Simulation summary

crystal	space group	functional	linear birefringence	RI	expt.
LiVO$_3$	R3c	r2SCAN, of the electrons alone, at long wavelengths	0.287	2.337	-
BaZn(BO$_3$)F	P-6	r2SCAN, of the electrons alone, at long wavelengths	0.045	1.703	-
eta-AlF$_3$	-	r2SCAN, of the electrons alone, at long wavelengths	0.000	1.299	AlF3 (triclinic): refractive index 1.38 (at 589 nm)
CPN$_3$	I2$_1$2$_1$2$_1$	HSE06, of the electrons alone, at long wavelengths	0.349	1.631	-
MoTe$_2$	P6$_3$/mmc	HSE06+D3, of the electrons alone, at long wavelengths	0.904	4.053	size of the birefringence 1.54 (roughly, negative, for light of 1,550 nm, by spectroscopic ellipsometry, on exfoliated multilayer flakes), refractive index 4.84 (2H, at 1550 nm, in the basal plane, spectroscopic ellipsometry)
ScAl$_7$P$_8$	P-4m2	r2SCANh, of the electrons alone, at long wavelengths	0.034	2.687	-
Sb2OSeS	P-1	HSE06+D3, of the electrons alone, at long wavelengths	0.491	3.054	-
Cs$_2$TlGe$_3$F$_9$	P1	r2SCAN, of the electrons alone, at long wavelengths	0.059	1.592	-
AlTaO4	Cmmm	r2SCAN, of the electrons alone, at long wavelengths	0.297	2.067	-
Li$_5$Ti$_4$Nb$_5$SiO$_{25}$	P1	r2SCAN, of the electrons alone, at long wavelengths	0.015	2.179	-
BaSiO$_2$(CN$_2$)	Cm	PBE0, of the electrons alone, at long wavelengths	0.249	1.602	-
CsGe$_2$I$_5$	C2/m	r2SCAN, of the electrons alone, at long wavelengths	0.748	2.789	-
CdZnSi$_2$P$_4$	I-4	r2SCANh, of the electrons alone, at long wavelengths	0.012	3.006	-
Hf$_3$Ti$_2$GeO$_{12}$	I4$_1$/a	r2SCAN, of the electrons alone, at long wavelengths	0.150	2.243	-
Zr3SnO8	I-42m	r2SCAN, of the electrons alone, at long wavelengths	0.107	2.222	-
beta-MnTe$_2$O$_5$	-	HSE06, on the structure from r2SCAN+U, of the electrons alone, at long wavelengths	0.064	2.028	-
BiTaO$_4$	C2/c	HSE06, of the electrons alone, at long wavelengths	0.168	2.251	-
AgCuTh$_2$N$_2$S$_2$	P-4m2	HSE06, of the electrons alone, at long wavelengths	0.112	2.754	-
ScAlF$_6$	R-3	r2SCAN, of the electrons alone, at long wavelengths	0.003	1.436	-
LiMgAlP$_2$	I-4	r2SCAN, of the electrons alone, at long wavelengths	0.010	2.609	-
HfTi$_2$GeO$_8$	C2	r2SCAN, of the electrons alone, at long wavelengths	0.227	2.352	-
rhombohedral KNbO$_3$	R3m	r2SCAN, of the electrons alone, at long wavelengths	0.097	2.209	KNbO3 (Amm2): refractive index 2.33 (at 633 nm); KNbO3 (orthorhombic, Amm2): size of the birefringence 0.1789 (single crystal, at 532 nm)
Zn$_2$SiO$_4$	Fddd	r2SCAN, of the electrons alone, at long wavelengths	0.046	1.868	Zn2SiO4 (rhombohedral, R-3): size of the birefringence 0.02; Zn2SiO4 (willemite, R-3): refractive index 1.691 (at 589 nm)
BaCd(O$_2$)$_2$	I4$_1$/a	r2SCANh, of the electrons alone, at long wavelengths	0.000	1.819	-
LuZnF$_5$	C2/c	PBE0, of the electrons alone, at long wavelengths	0.013	1.461	-
Y$_3$SbTe$_6$	C2/m	r2SCAN, of the electrons alone, at long wavelengths	0.322	3.177	-
ZnBeTe$_2$	I-42d	HSEsol, of the electrons alone, at long wavelengths	0.026	2.687	-
Bi$_2$O$_3$	Fd-3m	r2SCAN, of the electrons alone, at long wavelengths	0.000	2.214	Bi2O3 (P21/c): refractive index 2.45 (at 589 nm)
α-Mg$_2$C$_3$	-	r2SCANh, of the electrons alone, at long wavelengths	0.713	2.237	-
Hf$_3$SiO$_8$	I-42m	r2SCAN, of the electrons alone, at long wavelengths	0.061	2.086	-
ZrWO$_5$	P-1	r2SCANh, of the electrons alone, at long wavelengths	0.200	2.199	-
RbSb$_3$Se$_5$	P2$_1$/c	r2SCAN, of the electrons alone, at long wavelengths	0.629	3.046	-